Simulation summary

LaRhTe [P63/mmc] / r2SCAN meta-GGA / average volume per atom: 24.6 Å³/atom
NpOCl [R-3m] / r2SCAN+rVV10 / average volume per atom: 21.1 Å³/atom
columbite MnNb2O6 / r2SCAN+U / average volume per atom: 11.8 Å³/atom; vs experiment: volume 11.73 Å³/atom (diffraction)
Sc6CoCu5 [Immm] / r2SCAN meta-GGA / average volume per atom: 16.8 Å³/atom